PBEsol+DMFT gives Lu2MnNi2 intermetallic (space group Immm, #71) a largest lasting moment of a d shell in the paramagnet of 3.406 μB and a largest instantaneous moment of a d shell of 3.571 μB.
PET-MAD-S 1.6 (machine-learned potential) predicts that aluminium selenide (space group Imm2, #44) has a formation energy of -1.01 eV/atom. As measured, Al2Se3 (phase not stated) has a formation enthalpy of -135 kcal/mol, or -1.17 eV/atom (298 K).
AM05 predicts that InAgSeS (space group R3m, #160) (1 + 1 superlattice) has a volume of 20.5 Å³/atom.
N12-SX predicts that HfTi6In (space group P-6m2) has a calculated band gap of 0.00 eV.
r2SCAN meta-GGA gives Ti2Rh (space group I4/mmm) a formation energy of -0.68 eV/atom.
AM05 gives RuBC (space group Pmm2) (1 + 1 superlattice) a density of states within about 0.4 eV of the Fermi level of 0.681 states/eV per atom.
MS-B86bl gives TiRh4ZnCdAl (space group P4/mmm) (1 + 1 superlattice) a density of states within about 0.4 eV of the Fermi level of 0.257 states/eV per atom.
DFT-LDA predicts that D022 TiAl3 (space group I4/mmm) (remark: doubtful: it includes the strain energy of another functional's geometry) has a formation energy of -0.42 eV/atom. Experiment gives it a formation enthalpy of -34 kcal/mol, or -0.369 eV/atom.
rev-vdW-DF2 predicts that fluorite cerium(IV) oxide has a bulk modulus of 172 GPa. As measured, it has a bulk modulus of 204 GPa (fluorite, 300 K).
PET-OMat-S (machine-learned potential) predicts that HfNi4Ag (space group F-43m) has a bulk modulus of 176 GPa.
vdW-DF-C09 gives AgPtIr2W2Mo2 (space group Pmm2, #25) (1 + 1 superlattice) a density of states within about 0.4 eV of the Fermi level of 0.580 states/eV per atom.
DFT (PBEsol) gives ordered Ba0.5Sr0.5FeCoP2 (space group C222, #21) (1 + 1 superlattice) a volume of 16.5 Å³/atom.
PET-OMat-S (machine-learned potential) gives Co2Ni3Pt3Al4 intermetallic (space group Pm, #6) (1 + 1 superlattice) a shear modulus (Hill average) of 69.84 GPa, a Young's modulus (Hill average) of 184.1 GPa, a Poisson's ratio (Hill average) of 0.318, a longitudinal speed of sound in a polycrystal of 4.997 km/s, a transverse speed of sound in a polycrystal of 2.582 km/s and an elastic Debye temperature of 365.6 K.
PET-OMat-S (machine-learned potential) predicts that Nb3TaTiMo2 intermetallic (space group R3m, #160) (1 + 1 superlattice) has a formation energy of -0.07 eV/atom.
B3PW91 gives Ag4Si2TeSSe4 (space group Pmc21) (2 + 2 superlattice) a median energy of the optical transitions of 5.855 eV.
EAM (force field) predicts that TiNi2Al2 intermetallic (space group R3m, #160) has an elastic constant C44 of 31.53 GPa, a highest zone-centre vibration of the computed cell of 285.6 cm⁻¹, a Poisson's ratio (Hill average) of 0.325, a longitudinal speed of sound in a polycrystal of 5.242 km/s, a transverse speed of sound in a polycrystal of 2.670 km/s and an elastic Debye temperature of 362.9 K.
HSE06+D3 predicts that copper(I) dicyanamide (space group Cmcm, #63) has a volume of 14.8 Å³/atom.
HSEsol predicts that MnCoGe (manganese cobalt germanide) (space group P6_3/mmc, #194) has a density of states within about 0.4 eV of the Fermi level of 0.241 states/eV per atom, a spin polarisation near the Fermi level of -2.51 % and a largest spin moment on one atom of 3.754 μB. In the lab, it shows an ordered moment of 2.4 μB (hexagonal Ni2In-type, for Mn, NMR).
LDA (VWN) predicts that YLuNi4Sb2 (yttrium lutetium nickel antimonide) (space group P-6m2, #187) (1 + 1 superlattice) has a density of states within about 0.4 eV of the Fermi level of 0.638 states/eV per atom.
HSE06 hybrid DFT gives Cs2PdBiSb (cesium palladium bismuth antimonide) (space group Amm2, #38) (1 + 1 superlattice) a calculated band gap of 1.18 eV.
revTPSS predicts that β-CuCNS (space group R3m) (remark: doubtful: it includes the strain energy of another functional's geometry) has a formation energy of 0.24 eV/atom.
DFT-LDA gives rock-salt CdTe (space group Fm-3m) a reflectance at 589 nm of 44.61 %, a refractive index at 589 nm of 4.810, an extinction coefficient at 589 nm of 0.989, a refractive index at 193 nm of 1.649 and an extinction coefficient at 193 nm of 1.599. As measured, CdTe (zincblende, F-43m) has a refractive index of 2.75 (at 1400 nm, 300 K).
r2SCAN+rVV10 predicts that CrHfN2 (space group I41/amd) has a magnetic moment of 0.70 μB/atom.
DFT (PBEsol) gives NiSnSb2 (nickel tin antimonide) (space group P3m1, #156) a density of states within about 0.4 eV of the Fermi level of 0.566 states/eV per atom.
DFT (PBEsol) predicts that BaSrS6 (space group Pc) (2 + 2 superlattice) has a volume of 25.5 Å³/atom.
MEAM (force field) predicts that Mn3Ni intermetallic (space group P-6m2, #187) has an elastic constant C44 of 36.73 GPa, a highest zone-centre vibration of the computed cell of 243.0 cm⁻¹, a Poisson's ratio (Hill average) of 0.356, a longitudinal speed of sound in a polycrystal of 5.219 km/s, a transverse speed of sound in a polycrystal of 2.468 km/s and an elastic Debye temperature of 360.2 K.
r2SCAN meta-GGA gives Ca2VO3 (calcium vanadium oxide) (space group P-3m1, #164) (remark: not the ground state) a volume of 12.3 Å³/atom.
HSE06 hybrid DFT predicts that ScSF (space group P4/nmm, #129) has a calculated band gap of 1.64 eV.
DFT (PBEsol) predicts that W2CoIr intermetallic (space group Pmma, #51) (2 + 2 superlattice) has a density of states within about 0.4 eV of the Fermi level of 0.783 states/eV per atom.
optPBE-vdW gives VGe2 (space group I4/mmm) a density of states within about 0.4 eV of the Fermi level of 0.527 states/eV per atom.
DFT (PBEsol) gives BaMgCoGa2 intermetallic (space group P4/mmm, #123) a density of states within about 0.4 eV of the Fermi level of 0.513 states/eV per atom, a shear modulus (Hill average) of 44.36 GPa, a Young's modulus (Hill average) of 108.3 GPa, an elastic constant C11 of 174.2 GPa, an elastic constant C12 of 17.01 GPa and an elastic constant C13 of 13.03 GPa.
r2SCAN-L predicts that ordered Ta0.5Nb0.5N (space group Pmma, #51) (3 + 3 superlattice) has a density of states within about 0.4 eV of the Fermi level of 0.186 states/eV per atom.